Calculated properties

- aqueous Si-Cl scission on post-halogen-etch Si (Si(SiH₃)₃-Cl cluster) with F⁻ as the attacking species, 3 further explicit waters, etchant at 1 mol/L, associative path: ωB97M-V/C-PCM//B3LYP-D4 (remark: this method missed its lab check) reactant-complex free energy at 25 °C, referenced to the free reactants 30.2 kJ/mol, ΔG(INT) vs. separated reactants (adduct, 25 °C) -32.4 kJ/mol, G(product complex) − G(separated reactants) at 25 °C -41.6 kJ/mol
- perovskite SrTiO3 with 4 Sn for Ti in 8 formula units, one quasi-random cell, stress-free, space group Cc: DD-PBE0 on r2SCAN+rVV10 geometries (remark: not checked against measurements) calculated E_gap 4.61 eV
- gas-phase dissociative ionization e⁻ + SiF2(NHMe) → SiF2 + NHMe⁺ (rearranged) + 2 e⁻: B2GP-PLYP-D3(BJ)//ωB97X-D3(BJ) (remark: not checked against measurements) thermochemical threshold at 0 K 8.28 eV
- α-cristobalite SiO2(101) with 4.9 single silanols per nm², band of the O-H stretch of hydrogen-bonded OH bonded to Si (the lower in wavenumber of 2 such; one mode per cell) at the reacting site after the step O-H* + HfCp(NMe2)3 → O-Hf(C5H5)(NMe2)2* + HNMe2, 1.6 nm² cell: r2SCAN+rVV10 (remark: the product may have lower forms) ⟨d⟩ of the stretching bonds 1.023 Å, Cartesian interatomic force constant along the bond 25.3 eV/Å², H···N hydrogen-bond length 1.65 Å
- dissociative electron ionisation of isolated Rh(NH₂) (products: Rh, NH₂⁺, 2 e⁻): PBE0-D3(BJ)//ωB97X-D3(BJ) (remark: not checked against measurements; a ground state's spin is unsure; an atom's spin-orbit lowering may be too small) thermochemical threshold at 0 K 13.60 eV
- near-interface oxygen vacancy in a-Al₂O₃/a-InGaZnO₄, 2.4 Å into the amorphous InGaZnO4 from interface 1, total charge +1, reaction: H in the O vacancy → the vacancy + H on a nearby anion: r²SCAN (remark: one path at one site in one model; the reactants have a lower arrangement; not checked against measurements) forward energy barrier 1.20 eV
- bare (110) face of tungsten, MoO2Cl2 adsorbed on a full inhibitor layer of bis(dimethylamino)dimethylsilane (bound by SiMe2(NMe2)2 → SiC4H12N* + C2H6N*; 1.3 per nm²), 1.48 nm² cell: optB88-vdW//r2SCAN+rVV10 (remark: not checked against measurements) non-dissociative adsorption energy (negative if bound) -2.95 eV
- SrHfO3 in Pnma: r2SCAN+rVV10 (remark: this method missed its lab check) calculated E_gap 4.78 eV; vs expt.: SrHfO3 (Pnma): band gap = 6.1 eV (film, spectroscopic ellipsometry)
- amorphous Si3N4 with 4.3 NH2 and 4.3 NH per nm², reaction [C5H7O2]* + Ru(dmpd)2 → dmpd* + [C5H7O2]Ru(dmpd) (Ru(dmpd)2 = bis(2,4-dimethylpentadienyl)ruthenium) at a full inhibitor layer of acetylacetone (enol) (bound by Hacac + NH2* → C5H7O2* + NH3; 3.4 per nm²), 1.16 nm² cell, gas at 10 Pa: transition-state theory on rev-vdW-DF2//r2SCAN+rVV10 (remark: not checked against measurements; from a constrained structure, not a true saddle; its edge-sharing tetrahedra may be unusually reactive; one patch of a glass that a learned potential made; the final products' energy is unknown; the slab has a lower form; with estimated vibrations) lg(r_net / s⁻¹) per site, competing pathways excluded, T = 150 °C -88.5, lg(r_net / s⁻¹) per site, competing pathways excluded, T = 250 °C -72.0, lg(r_net / s⁻¹) per site, competing pathways excluded, T = 350 °C -60.8
- non-crystalline In–Ga–Zn oxide with [In]:[Ga]:[Zn] = 3:1:1, random O atom, defect-free: LAK with a full core hole on r2SCAN geometries (remark: such values missed their lab check; a learned potential made the glass) 1σ spread of the O K-edge absorption centroid over 32 sites 0.23 eV, O K-edge XANES centroid over 528–548 eV, mean of the 8 sites coordinated to 2 In and 1 Ga, with 1 eV broadening and energies calibrated to the measured ZnO peak 538.40 eV, spectral center of mass of the oxygen K-edge XAS within 528–548 eV, after 1 eV broadening and alignment to the measured ZnO peak, mean over the 3 oxygen sites whose bonded neighbors are 2 indium, 1 gallium and 1 zinc 538.58 eV, E_centroid (O K-edge XAS, 528–548 eV, 1 eV broadening, calibrated to expt. ZnO peak, avg. of the 5 sites bonded to 3 In) 538.13 eV, O K-edge XANES centroid over 528–548 eV, mean of the 7 sites coordinated to 3 In and 1 Ga, with 1 eV broadening and energies calibrated to the measured ZnO peak 538.44 eV, E_centroid (O K-edge XAS, 528–548 eV, 1 eV broadening, calibrated to expt. ZnO peak, avg. of the 4 sites bonded to 4 In) 538.32 eV
- half-Heusler MgNiBi in F4̄3m: GGA-PBEsol (remark: not checked against measurements) λ 0.279, transport electron-phonon coupling constant λ_tr 0.270, ω_log 13.6 meV
- oxygen interstitial defect in a-In-Ga-O, In/Ga = 3/1, at a site where it rests at charge 0 as a peroxide ion, with O bonded to In at 2.09 Å, In at 2.23 Å, and O bonded to In at 2.20 Å, In at 2.22 Å: HSE06 (relaxed in HSE06) (remark: a learned potential made the glass; not checked against measurements, and a related check on crystals missed; the RPA puts such levels lower in energy; one site in one model) trap depth E_c − E_t (−2/0) 0.53 eV
- clean (2 × 1) Si(001) surface, band of the rock of PH2 bonded to Si (one mode per cell) at the reacting site after the step PH3(g) → PH2* + H* (at the two atoms of one dimer (bare Si and bare Si)), 2.4 nm² cell: GGA-PBEsol (remark: the product may have lower forms) harmonic vibrational wavenumber ν̃ 663 1/cm
- hydrolysis of Si(OH)F₂–OSiH₃ (a cluster mimicking SiO₂) at the Si–O bond promoted by HF(aq), 3 further explicit waters, etchant at 1 mol/L, an alternative to the lowest path found, associative path: ωB97M-V/C-PCM//B3LYP-D4 (remark: this method missed its lab check) largest free energy barrier at 25 °C measured from the reactants or any preceding minimum 62.3 kJ/mol
- gas-phase dissociation Rh(Me-amd)(CO) → Rh(CO) + Me-amd, Me-amd: N,N'-dimethylacetamidinato: B2GP-PLYP-D3(BJ)//ωB97X-D3(BJ) (remark: not checked against measurements) BDE(0 K) 3.37 eV
- pair of neutral Cr and Xe atoms in vacuum, lowest electronic state found, relative to the separate atoms: scalar-relativistic CCSD(T) (remark: not checked against measurements) pair potential V(r) at r = 0.45 Å 2821.6 eV, pair potential V(r) at r = 0.5 Å 2050.6 eV, pair potential V(r) at r = 0.6 Å 1114.2 eV, pair potential V(r) at r = 0.7 Å 657.3 eV, pair potential V(r) at r = 0.8 Å 414.5 eV, pair potential V(r) at r = 0.9 Å 271.8 eV
- C₂H₄* → 2 CH₂* on Mo(110): rev-vdW-DF2 stretched C–C distance of the dissociating bond in the transition state 2.14 Å, imaginary frequency of the transition state (magnitude, rigid slab) 451 1/cm, transition-state net Bader charge of the adsorbate -1.09 e, ZPE correction to the forward barrier -0.10 eV
- gaseous Zr(MeCp)Me, name: methyl(methylcyclopentadienyl)zirconium: ωB97X-D3(BJ) Hirshfeld charge of the zirconium atom 0.39 e, Hirshfeld charge q(MeCp) -0.11 e, methyl ligand charge (Hirshfeld) -0.29 e, spin population (Hirshfeld) of the zirconium atom 1.71, sum of Hirshfeld atomic spin populations over the methylcyclopentadienyl (MeCp) ligand 0.25, CH3 spin population (Hirshfeld) 0.04
- a-InGaO (In:Ga = 1:1), O atom (of a hydroxyl; neighbours Ga at 1.85 Å (which has 4 O), In at 2.14 Å (3 O); H at 0.992 Å; 0.99 Å from the defect) at interstitial H (charge -1; as a hydroxyl; nearest metals Ga at 2.3 Å, In at 2.5 Å, In at 2.8 Å, In at 3.1 Å and In at 3.4 Å): r2SCAN ΔSCF (remark: a learned potential made the glass; metals trap two of the electrons, and in HSE06 such forms are almost never as stable as charge +1; includes a lasting rearrangement of the glass; without the cell's charged background, about 0.2 eV higher per unit of positive charge) oxygen 1s core-level binding energy minus its mean value in the film without defects 0.91 eV
- gas-phase reaction Ti(NHEt)(NMe2)3 → Ti(NMe2)3 + NHEt: a collision-limit estimate on CCSD(T)//PBE0-D3(BJ) (remark: not checked against measurements) upper limit of log10 k∞ (k∞ in s⁻¹) at 200 °C -21.5, upper limit of log10 k∞ (k∞ in s⁻¹) at 300 °C -14.3, upper limit of log10 k∞ (k∞ in s⁻¹) at 400 °C -9.3
- gas-phase reaction Si(allyl)Cl3 → SiCl3 + allyl: a collision-limit estimate on ωB97M-V//PBE0-D3(BJ) (remark: not checked against measurements) upper limit of log10 k∞ (k∞ in s⁻¹) at 200 °C -17.4, upper limit of log10 k∞ (k∞ in s⁻¹) at 300 °C -11.0, upper limit of log10 k∞ (k∞ in s⁻¹) at 400 °C -6.6
- Al(MeCp)Cl adsorbed on Al/Sc-terminated Al3Sc(111): optB88-vdW//rev-vdW-DF2 (remark: the same calculation in rev-vdW-DF2 missed its lab check) formation energy relative to Al(s), CH₄(g), HCl(g) and H₂(g) 3.55 eV
- NbRhSi in Pnma, axes b < a < c: r²SCAN lattice parameter a 6.412 Å, b-axis length 3.748 Å, cell length c 7.306 Å; vs expt.: a = 6.376, b = 3.743, c = 7.283 Å (diffraction, on the paper's own axes)
- Y₃Rh₂Si₃ in Cmcm, r2SCAN structure, axes a < b < c: r²SCAN Sharvin conductance per unit area through the (001) plane 0.202 ×10¹⁵ S/m², Sharvin conductance per unit area through the (100) plane 0.326 ×10¹⁵ S/m², Sharvin conductance per unit area through the (010) plane 0.232 ×10¹⁵ S/m², Sharvin conductance per unit area through the (110) plane 0.319 ×10¹⁵ S/m², Sharvin conductance per unit area through the (101) plane 0.324 ×10¹⁵ S/m², Sharvin conductance per unit area through the (011) plane 0.234 ×10¹⁵ S/m²